1. SnPb₄Se₅S (space group C2/m, #12): PET-MAD-S 1.6 (machine-learned potential) mean atomic volume 29 A^3/atom
2. KScSeS (space group C2/m, #12): r2SCAN mean atomic volume 25 A^3/atom
3. FeCo2Ga (space group Fm-3m): MACE-MPA-0 (machine-learned potential) mean atomic volume 12 A^3/atom [observed: volume 11.80 Å³/atom (diffraction)]
4. Ti₂Al₃ (space group Fmmm, #69): r2SCAN mean atomic volume 16 A^3/atom